First-principles data

When Ta2O5 (space group Cmmm) (at 4.5 GPa) is calculated with r²SCAN, the atomic volume is 13.6 Å³/atom. In the lab, Ta2O5 (Pmmm) at ambient pressure shows a volume of 12.73 Å³/atom (diffraction).

When NbRuPt₂ (space group P4/mmm, No. 123) is calculated with DFT-LDA, the atomic volume is 14.6 Å³/atom.

When VIr3 (space group Pm-3m) (-1.5% uniaxial strain along [001]) is calculated with GGA-PBEsol, the atomic volume is 13.6 Å³/atom. Measurements on unstrained VIr3 (Pm-3m) find a volume of 13.83 Å³/atom (diffraction).

When TaVN₂ (space group P6̄, No. 174) is calculated with r²SCAN (remark: doubtful), the phonon-induced electrical resistivity parallel to the basal plane at 300 K is 55.12 μΩ-cm, the c-axis electron-phonon resistivity at 300 K is 90.25 μΩ-cm, the λ_e-ph is 0.190 and the conduction-electron mean free path at 300 K is 10.71 nm.

We ran PET-OMAD-S (machine-learned potential) on Hf₃TiSe₈ (space group C2/m, No. 12) and found that its K_0 is 55 GPa.

When HfMnRu2 (space group P4/mmm) (on the lattice of NbMnRu2) is calculated with optB88-vdW+SOC, the density of states N(E) averaged over approximately E_F ± 0.2 eV is 0.535 states/eV per atom, the highest spin magnetic moment among all atomic sites is 3.144 μB and the magnitude of the largest atomic orbital magnetic moment is 0.041 μB.

When tetragonal iron hemiboride (space group I4/mcm, No. 140) is calculated with WC, the density of states N(E) averaged over approximately E_F ± 0.2 eV is 0.795 states/eV per atom, the spin polarisation in the vicinity of the Fermi level is -19.47 % and the highest spin magnetic moment among all atomic sites is 1.877 μB. Measurements on it find an ordered moment of 1.9 μB (tetragonal CuAl2-type, for Fe).

We ran EV93 on AlB2-type manganese diboride and found that its density of states N(E) averaged over approximately E_F ± 0.4 eV is 0.215 states/eV per atom and its highest spin magnetic moment among all atomic sites is 2.642 μB. In the lab, it shows an ordered moment of 2.6 μB (powder, for Mn, neutron diffraction).

We ran r²SCAN+D3(BJ) on HgAlSI (space group P3m1, No. 156) and found that its atomic volume is 29.2 Å³/atom.

We ran HISS on CaFeRuGe2 (space group I-4m2) (remark: without LO-TO splitting) and found that its maximum zone-center phonon frequency (no LO-TO splitting) is 263 cm^-1.

We ran HSE on Ga₂BP₃ (space group Imm2, No. 44) and found that its calculated energy band gap is 1.52 eV.

When Cs₂Ac₂SeS₃ (space group Pm, No. 6) is calculated with r²SCAN, the ω_max(Γ) of the simulation cell is 230.2 cm^-1 and the energy of mixing ΔE_mix (reference states: CsAcS₂ and CsAcSe₂, both in space group R3̄m) is 3.262 meV/atom.

We ran MS2 on hexagonal niobium diboride and found that its density of states N(E) averaged over approximately E_F ± 0.4 eV is 0.346 states/eV per atom.

We ran GGA-PBEsol on Rh₃Zn₂Sb (space group P3̄m1, No. 164) and found that its density of states N(E) averaged over approximately E_F ± 0.2 eV is 0.549 states/eV per atom, its Hill-averaged shear modulus G_H is 46.85 GPa, its Young's modulus E in the Hill approximation is 130.0 GPa, its elastic stiffness constant C11 is 287.5 GPa, its elastic stiffness constant C12 is 158.7 GPa and its elastic stiffness constant C13 is 134.5 GPa.

We ran PET-MAD-S 1.6 (machine-learned potential) on Sn₇S₂SeTe₄ (space group R3m, No. 160) and found that its lowest zone-centre optic mode frequency (negative when imaginary) is 18.95 cm^-1.

We ran r²SCAN+rVV10 on Ba₃Lu₄O₉ (space group R3̄, No. 148) and found that its hole eff. mass (directional harmonic avg.) is 1.502 m0.

We ran GGA-PBEsol on Mg₂Cd₃ZnTe₆ (space group P4̄m2, No. 115) and found that its elastic stiffness constant C13 is 34.74 GPa, its elastic stiffness constant C33 is 52.57 GPa, its elastic stiffness constant C44 is 18.96 GPa, its Poisson's ratio (Hill) is 0.344, its longitudinal acoustic velocity (polycrystalline average) is 3.406 km s⁻¹ and its polycrystalline shear wave velocity is 1.661 km s⁻¹.

When Sr2AsBr (space group R-3m) (+3.6% biaxial strain in the (0001) plane) is calculated with WC, the strain energy E_s is 15.13 meV/atom and the average in-plane stress (σ_xx + σ_yy)/2 (tensile > 0) is 2.004 GPa.

When KGeAs (space group P6₃mc, No. 186) is calculated with r²SCAN, the hole eff. mass (directional harmonic avg.) is 0.322 m0.

When InAl₄PSb₄ (space group R3m, No. 160) (on the lattice of GaAl4PSb4) is calculated with MACE-MPA-0 (machine-learned potential) (remark: without LO-TO splitting), the maximum zone-center phonon frequency (no LO-TO splitting) is 397 cm^-1.

We ran r²SCAN on In₅Ga₂Sb₃As₄ (space group R3m, No. 160) (-1.2% uniaxial strain along [0001]) and found that its average transverse strain is 0.281 %.

When La₂GaAl₂Ge (space group P6̄m2, No. 187) (+1% biaxial strain in the (0001) plane) is calculated with r²SCAN, the lowest zone-centre optic mode frequency (negative when imaginary) is 49.06 cm^-1.

When GaAlB2N4 (space group R3m) is calculated with r²SCAN50, the calculated direct gap E_g,dir is 8.181 eV.

We ran GAM on omega-Zr (space group P6/mmm) (remark: without LO-TO splitting) and found that its maximum zone-center phonon frequency (no LO-TO splitting) is 158 cm^-1.

We ran r²SCAN on WVSi₄ (space group P4/nmm, No. 129) and found that its atomic volume is 13.0 Å³/atom.

When Bi4AsPSe3S (space group Cm) is calculated with r²SCAN, the average As nearest-neighbor distance is 2.318 Å and the average P nearest-neighbor distance is 2.318 Å.

When ScAgAl (space group P6̄m2, No. 187) is calculated with MACE-MPA-0 (machine-learned potential), the atomic volume is 19.3 Å³/atom.

We ran r²SCAN on Ta4Au (space group I4/m) and found that its lowest zone-centre optic mode frequency (negative when imaginary) is 98.77 cm^-1.

When Ag2PbS3 (space group Cmc21) (on the lattice of Ag2GeS3) is calculated with r²SCAN (remark: doubtful: this method may have relaxed the cell to another structure than the given one; without LO-TO splitting), the maximum zone-center phonon frequency (no LO-TO splitting) is 260 cm^-1.

When ZnGa2SSe3 (space group P1) is calculated with PET-OMat-S (machine-learned potential), the atomic volume is 24.3 Å³/atom.

We ran EV93 on NaBaAlH₆ (space group F4̄3m, No. 216) and found that its mean high-frequency relative permittivity is 3.502, its directionally averaged long-wavelength refractive index is 1.871 and its refractive index difference n_e − n_o is 0.000.

When PdAuCoSn2 (space group P3m1) is calculated with r²SCAN, the calculated energy band gap is 0.00 eV.